Calculated properties

Formula; Space group; Case; observed; Theory; Remark; Result
Cs₂YAsSe; P6̄m2; -; -; r2SCAN; -; mean electron mass 0.26 electron masses
CaCdZnO₃; P3m1; -; -; PBEsol; -; volume 15.0 Å³ per atom
InAlAsBi; Pmm2; -; -; PBE; -; volume 31.0 Å³ per atom
LiAlTaP₃; Ama2; +4.5% shear, axes [001] and [010]; -; PBEsol; -; "mean distance to the nearest neighbour 2.386 Å; shortest distance from Li to its first shell of neighbours 2.492 Å; longest distance from Li to its first shell of neighbours 2.593 Å"
ordered Zr₁.₅Ti₁.₅Hg; R32; -; -; PBEsol; doubtful: it includes the strain energy of another functional's geometry; energy of formation -0.20 eV per atom
WS₃; P4/ncc; -; -; r2SCAN+rVV10; -; calculated smallest direct gap 0.967 eV
ordered Hg₀.₅Zn₀.₅S; P3m1; -2.4% biaxial strain parallel to (0001); -; PET-OMat-S+D3(BJ) (machine-learned potential); -; lowest optical phonon at the zone centre (negative if imaginary) 34.65 cm⁻¹
TiSiO₄; Cmmm; fixed SnSiO₄ cell; -; WC; -; mean electron mass 0.80 electron masses
CaSb₂; P2₁/m; -; band gap = 0 eV (a metal, no gap); PBEsol; -; calculated band gap 0.00 eV
Na2SnWO6; R-3; -; -; PBE; -; mean electron mass 0.56 electron masses
RuOS; Cmmm; -; -; PET-OMAD-S (machine-learned potential); -; volume 13.3 Å³ per atom
ordered GaTe₀.₂₅Se₀.₇₅; P3̄m1; P3̄m1 ordering, 0% unlike pairs; -; r2SCAN+D4; -; calculated smallest direct gap 1.094 eV
ScSbSTe2; R3m; on the lattice of InSbSTe2; -; WC; -; hole mass (harmonic mean over directions) 0.261 m_e
HfS₂; Pa3̄; -; HfS2 (CdI2-type layered hexagonal, P-3m1): band gap = 2.01 eV (single crystal, 300 K, optical absorption); PBE; -; calculated band gap 0.46 eV
Sr₂RuTaO₆; P4/mmm; -; -; r2SCAN; -; volume 12.8 Å³ per atom
ordered Al₀.₆Ga₀.₄P₀.₆Sb₀.₄; R3m; -; -; r2SCAN; doubtful: the gap is so narrow that the bands may be inverted; mean electron mass 0.15 electron masses
NbC; P6₃/mmc; fixed NbN cell; -; PET-MAD-S 1.6 (machine-learned potential); -; lowest optical phonon at the zone centre (negative if imaginary) 193.2 cm⁻¹
BiNbO₄; Cmmm; -; BiNbO4 (phase not stated): band gap = 2.6 eV; PBE; -; calculated band gap 1.47 eV
Sr₂HfPbO₆; P4/mmm; -; -; PBEsol; without LO-TO splitting; top optical phonon 764 cm⁻¹
AgZn₂InSe₄; Pm; -3.6% (001) biaxial strain, out-of-plane dimension fixed; -; PET-MAD-S 1.6 (machine-learned potential); -; "energy relative to the unstrained cell 27.20 meV/atom; mean in-plane stress, positive in tension -5.161 GPa"
ScZn3C2; P6/mmm; -; -; PET-OMat-S (machine-learned potential); -; "shear modulus (Hill average) 18.62 GPa; Young's modulus (Hill average) 53.23 GPa; elastic constant C11 136.5 GPa; elastic constant C12 132.8 GPa; elastic constant C13 79.39 GPa; elastic constant C33 290.1 GPa"
Ru₃Si; Fm3̄m; -; -; PBE; -; "density of states within about 0.2 eV of the Fermi level 1.314 states/eV per atom; mean Fermi velocity 2.377 10⁵ m/s; spin polarisation near the Fermi level 9.34 %; largest spin moment on one atom 1.054 μB"
ordered ZrSe₁.₅S₀.₅; Cm; -0.5% biaxial strain parallel to (100); -; HSE06@PBE; -; calculated smallest direct gap 0.847 eV
L10 NiFe; P4/mmm; +1.5% uniaxial strain along [100], other dimensions held; -; SevenNet-0 (machine-learned potential); -; "energy relative to the unstrained cell 1.878 meV/atom; uniaxial stress, positive in tension 3.477 GPa"
zinc-blende InAs; F-43m; -; highest zone-centre phonon = 218.7 cm⁻¹ (zinc blende, 300 K, micro-Raman backscattering); PET-OMat-S (machine-learned potential); without LO-TO splitting; top optical phonon 199 cm⁻¹
PbCdTe2; R-3m; -; -; PBEsol; -; density of states within about 0.2 eV of the Fermi level 0.137 states/eV per atom
Ag₂In; Pmm2; +1.2% biaxial strain parallel to (100); -; PBE+D3; doubtful; energy relative to the unstrained cell 2.410 meV/atom
CaZnAsBr; R3m; -; -; MACE-MPA-0 (machine-learned potential); "doubtful: it relaxed to a cell whose proportions differ from the given one's by over 8%; without LO-TO splitting"; top optical phonon 242 cm⁻¹
MgSnO₃; I4/mcm; -; -; PBE; -; volume 12.2 Å³ per atom
B3 MgO; -; -; MgO (cubic, Fm-3m): bulk modulus = 160 GPa; SevenNet-0 (machine-learned potential); -; bulk modulus 111 GPa
WTiS₃Te; P3m1; -; -; MS2; -; density of states within about 0.2 eV of the Fermi level 0.430 states/eV per atom
Er; Fm3̄m; +1.6% uniaxial deformation along [001], cell otherwise fixed; unstrained Er (P63/mmc): saturation moment per atom = 9.1 μB; PBEsol; -; net moment 2.19 μB per atom